First-principles data

Formula, Space group, System, experiment, Method, Remark, Result
CsPbO6I, P312, -, -, SCAN+rVV10, -, cell volume per atom 19.0 Å^3/atom
orthorhombic SSn, Pnma, "(100) biaxial strain, ε = +2%", -, DFT-r2SCAN, -, strain energy 4.305 meV/atom; avg. in-plane stress (+ = tension) 1.289 GPa
In₂SSnTe₂, P3m1, -, -, SOGGA11, -, D(E) averaged from about 0.2 eV below to about 0.2 eV above EF 0.437 states/eV per atom
LiS₈Y₅, I4̄, -, -, DFT-r2SCAN, -, formation energy per atom -2.32 eV/atom
BeHSbSr, P3m1, -, -, r2SCAN+D4, -, total (electronic + ionic) dielectric constant 13.1
N₄NbRu₃, Pm3̄m, -, -, DFT (LDA), doubtful, cell volume per atom 9.7 Å^3/atom
Cd₅MgS₂Te₄, P3m1, -, -, PET-MAD-S 1.6 (machine-learned potential), -, bulk modulus B 43 GPa
MgSn₂Y, I4/mmm, -, -, PET-OMat-S (machine-learned potential), -, Hill shear modulus 30.52 GPa; Young's modulus E in the Hill approximation 77.09 GPa; elastic stiffness constant C11 88.25 GPa; elastic stiffness constant C12 49.92 GPa; elastic stiffness constant C13 28.03 GPa; elastic stiffness constant C33 99.87 GPa
Ag2MnSiS3Se, Cm, -, -, DFT (LDA), -, total magnetic moment per atom 0.62 μB/atom
InSe, C2/m, "+1.5% biaxial strain in the (100) plane, other dimensions held", -, PET-MAD-S 1.6+D3(BJ) (machine-learned potential), doubtful: it relaxed to a cell whose proportions differ from the given one's by over 8%, strain energy 2.804 meV/atom; avg. in-plane stress (+ = tension) 1.066 GPa
HfPt₂, I4/mmm, -, -, DFT-r2SCAN, -, cell volume per atom 17.2 Å^3/atom
AlBGa₄N₆, R3, uniaxial [0001] strain of -2%, -, DFT-HSE06, -, calculated Eg^dir 4.199 eV
BeCN2, I-4m2, -, -, DFT-r2SCAN, doubtful, mean phonon thermal conductivity κph at a temperature of 300 K 59.09 W/mK; lattice contribution to the thermal conductivity normal to the c axis at room temperature 64.87 W/mK; κph ∥ c at room temperature 47.54 W/mK; directionally averaged lattice thermal conductivity at room temperature without isotope scattering 59.24 W/mK
Sn3GeC2Pb2, R3m, -, -, PET-MAD-S 1.6 (machine-learned potential), -, Γ-point frequency of the computational cell's topmost phonon branch 714.5 cm-1
LaAgIn5, P4/mmm, -, -, DFT-HSE06, -, calculated band gap 0.00 eV
Bi₃O₂S₃, I4/mmm, "(001) biaxial strain, ε = +2.4%", unstrained Bi3O2S3 (I4/mmm): volume 20.31 Å³/atom (diffraction), HSE06+D3(BJ), -, cell volume per atom 20.4 Å^3/atom
WZn₇, Fm3̄m, -, -, PET-OMat-S (machine-learned potential), -, Hill shear modulus 55.82 GPa; Young's modulus E in the Hill approximation 144.5 GPa; elastic stiffness constant C11 167.3 GPa; elastic stiffness constant C12 92.11 GPa; elastic stiffness constant C44 72.73 GPa; polycrystalline Poisson's ratio ν (Hill average) 0.294
TaWSi2C4, P3m1, -, -, DFT-HSE06, without LO-TO splitting, highest optical phonon frequency at Γ 843 cm-1
GaIn₄P₃Sb₂, Imm2, -, -, DFT-PBEsol, -, Hill shear modulus 27.57 GPa; Young's modulus E in the Hill approximation 71.26 GPa; polycrystalline Poisson's ratio ν (Hill average) 0.292; estimated Vickers hardness (empirical correlation) 4.163 GPa; longitudinal wave speed cL in a polycrystal 4.253 km/s; vt (polycrystal) 2.304 km/s
BrCl₄Cs₂ITh, Cm, -, -, r2SCAN+D3(BJ)+SOC, -, cell volume per atom 36.9 Å^3/atom
In₂O₆Zn₃, R3m, -, -, DFT-r2SCAN, -, formation energy per atom -1.65 eV/atom
Ba₄GeS₅, I4, -, -, vdW-DF-cx, doubtful: it includes the strain energy of another functional's geometry, formation energy per atom -1.87 eV/atom
AlAs₂GaO₈, I4̄m2, -, -, PBEsol+D3, -, cell volume per atom 10.3 Å^3/atom
BaCaZnTe3, Cmcm, +4.5% shear strain between [001] and [100], -, DFT-PBEsol, -, calculated Eg^dir 1.427 eV